{"compound": "sodium niobate", "space_group": "R3c", "observed": "a = 5.486, c = 13.73 Å (84 K, diffraction); NaNbO3 (orthorhombic, Pbcm): density = 4.55 g/cm³", "method": "PBEsol", "density [g/cm³]": 4.555, "mean distance to the nearest neighbour [Å]": 1.998, "lattice constant a [Å]": 5.494, "lattice constant c [Å]": 13.71, "mean distance from the Na site to its 6 nearest neighbours [Å]": 2.482}